Formula	Symmetry	Functional	Remark	Result	observed
CaI2	No. 164	PBE+D3	-	mean atomic volume 39.3 A^3/atom	-
tetragonal TlSe	I4/mcm	PBE+D3	-	mean atomic volume 28.2 A^3/atom	volume 28.02 Å³/atom (diffraction)
VCl3	No. 148	vdW-DF3-opt2	-	V spin moment 1.69 μB	-
ZnBr2	No. 142	BLYP	it relaxed far from the starting structure	calculated Eg 3.32 eV	-
Bi2ZnB2O7	No. 32	PBE0	of the electrons alone, at long wavelengths	RI 2.00; refractive index anisotropy (Δn) 0.0672	-
LaNi	No. 63	r2SCAN+D4	-	E_form -0.25 eV per atom	formation enthalpy -49.6 kJ/mol (298 K, high temperature calorimetry)
B27-TiB	-	PBE+D3	-	magnetic moment per atom 0.00 μ_B/atom	-
HfRh	Pm-3m	rev-vdW-DF2	-	magnetic moment per atom 0.00 μ_B/atom	-